Calculated properties

We ran GFN1-xTB (tight binding) on Ge1 Si1 Sn1 in Cm (ε_biax = -0.8% in the (100) plane) and found that its volume per atom is 25.5 A^3/atom.

We ran DFT-PBE on As1 Ba1 Co2 O8 P1 in R3 (ε_biax = -2% in the (0001) plane) and found that its out-of-plane strain normal to (0001) is 2.665 %.

When the aluminum gallium oxide AlGa3O6 in R3 (ε_biax = -1.5% in the (0001) plane) is calculated with DFT-PBE, the effective mass of electrons is 0.27 m_0.

When L12 Pt3Zn is calculated with DFT-PBE, the electronic DOS in a window of about ±0.2 eV centered on the Fermi energy is 0.974 states/eV per atom.

When tetragonal perovskite monostrontium ruthenate in I4/mcm (uniaxially strained by +3% along [110]) is calculated with DFT (LDA), the net magnetic moment μ is 0.26 μ_B/atom. Experimentally, unstrained SrRuO3 (orthorhombic perovskite, Pnma) has a saturation moment per atom of 0.28 μB.

We ran MACE-MPA-0 (machine-learned potential) on InAlO3 in Cm and found that its compression modulus is 89 GPa.

When MoAs2 (molybdenum diarsenide) in I4/mmm is calculated with vdW-DF-C09, the electronic DOS in a window of about ±0.2 eV centered on the Fermi energy is 0.701 states/eV per atom.

When S1 Ta1 Te1 in R3m is calculated with optB88-vdW, the volume per atom is 23.7 A^3/atom.

When Si1 Sn1 in F-43m (under 2 GPa) is calculated with DFT-r2SCAN, the calculated direct gap E_g,dir is 1.274 eV.

When moissanite-6H (carborundum) (P63mc starting geometry) is calculated with PBEsol+D3(BJ), the volume per atom is 10.2 A^3/atom. Experimentally, SiC (P63mc) has a volume of 10.36 Å³/atom (6-layer polytype, diffraction).

We ran PET-OMat-S (machine-learned potential) on the Na-Sr-Bi compound Na5Sr2Bi3 in I4/mmm (remark: without LO-TO splitting) and found that its maximum zone-center phonon frequency (no LO-TO splitting) is 153 cm⁻¹.

We ran PET-OMat-S+D3(BJ) (machine-learned potential) on Hf2TiS6 in P-3m1 and found that its volume per atom is 20.5 A^3/atom.

We ran DFT-r2SCAN on the aluminum arsenide Al4As3 in R-3m and found that its electronic DOS in a window of about ±0.2 eV centered on the Fermi energy is 0.234 states/eV per atom.

When the tin molybdenum selenide SnMoSe4 in P-3m1 is calculated with rev-vdW-DF2 (remark: doubtful: it includes the strain energy of another functional's geometry), the formation enthalpy is -0.22 eV atom⁻¹.

We ran DFT-PBEsol on kappa-Fe3AlC (uniaxially strained by +1.5% along [001]) and found that its net magnetic moment μ is 0.59 μ_B/atom.

When Fe2O3 (diiron trioxide) in R-3c (ε = -3% along [0001], all other strain components zero) is calculated with DFT-PBE, the electronic DOS in a window of about ±0.2 eV centered on the Fermi energy is 0.767 states/eV per atom, the spin polarization ratio near the Fermi energy is -99.68 %, the maximum atom-resolved spin moment is 0.936 Bohr magnetons and the uniaxial stress (+ tensile, − compressive) is -11.83 GPa. Experiment gives unstrained Fe2O3 (α, corundum, R-3c) an ordered moment of 5 μB (for Fe, approximate, neutron diffraction).